Simulation summary

[r2SCAN meta-GGA] BiCuOTe(100) surface in P4/nmm, 4.0 Å film: electron affinity = 3.64 eV
[r2SCAN meta-GGA] BN in P6̄m2, sheet, 5 layers: electron affinity = 1.07 eV [measured: BN (cubic, F-43m): electron affinity = -0.3 eV]
[GGA-PBEsol] GaSb, (10-10) film, about 8 Å thick, with As for the outermost Sb: electron affinity = 4.45 eV
[r2SCAN+rVV10] PbSe in Cmcm, sheet, 3 layers: electron affinity = 3.25 eV [measured: PbSe (Fm-3m): electron affinity = 4.2 eV]
[r2SCAN meta-GGA] ordered Sb₂Se₁.₅Te₁.₅ in Pm, sheet, 1 layer (remark: doubtful): electron affinity = 4.57 eV
[DFT-LDA] Sb₂STe₂ in R3m, sheet, 1 layer (remark: doubtful): electron affinity = 5.14 eV
[GGA-PBEsol] CsICl₂(112̄0) surface in R3̄m, 6.0 Å film: electron affinity = 3.71 eV
[GGA-PBE] CrCl3, sheet: electron affinity = 4.91 eV
[HSE06@PBE] Zn₃STe₂(112̄0) surface in P3m1, 8.3 Å film: electron affinity = 3.22 eV
[HSE06@PBE] orthorhombic GeS, sheet, 3 layers: electron affinity = 3.28 eV [measured: GeS (Pnma): electron affinity = 4.11 eV (photoemission ionisation energy minus band gap)]
[HSE06 hybrid DFT] PbS, (001) film, about 15 Å thick, with Sn for the outermost Pb: electron affinity = 3.72 eV
[GGA-PBEsol] Bi₂O₂Se(101) surface in I4/mmm, 11.2 Å film: electron affinity = 3.20 eV